Simulation summary

Task: estimate the PET-OMat-S (machine-learned potential) result for Ga3Al2P5 (space group R3m).
Answer: volume 21 Å³/atom

Task: estimate the DFT (PBE) result for TaRuZn2 (space group Fm-3m).
Answer: volume 15 Å³/atom

Q: What does BLYP give for Sr2TiSnO6 (space group Pmm2)?
A: The volume is 14 Å³/atom.

Task: estimate the DFT (PBEsol) result for C40 NbSi2 (space group P6422).
Answer: volume 14 Å³/atom
When it is measured, the volume is 14.60 Å³/atom (diffraction).

Task: estimate the MACE-MPA-0 (machine-learned potential) result for HgCdOSe (space group P3m1).
Answer: volume 23 Å³/atom

Task: estimate the RPBE result for Ga7YP8 (space group P3m1).
Answer: volume 23 Å³/atom

Q: What does PET-OMAD-S (machine-learned potential) give for IrCu2Al (space group R3m) (at 2.5 GPa)?
A: The volume is 12 Å³/atom.

Q: What does DFT (PBE) give for W2PtNi (space group Pmmm)?
A: The volume is 15 Å³/atom.

Q: What does PET-OMat-S (machine-learned potential) give for Cd4SSe2Te (space group P3m1) (+1% biaxial strain in the (0001) plane)?
A: The volume is 31 Å³/atom.

Task: estimate the MACE-MPA-0 (machine-learned potential) result for MgTiS3 (space group Cm).
Answer: volume 20 Å³/atom

Q: What does DFT (r2SCAN) give for NiGa4 (space group I4/mmm)?
A: The volume is 17 Å³/atom.

Q: What does DFT (PBE) give for cubic CsO4Cl (space group F-43m) (+1.2% biaxial strain in the (111) plane)?
A: The volume is 22 Å³/atom.
Experiment gives unstrained CsO4Cl (F-43m) a volume of 21.01 Å³/atom (diffraction).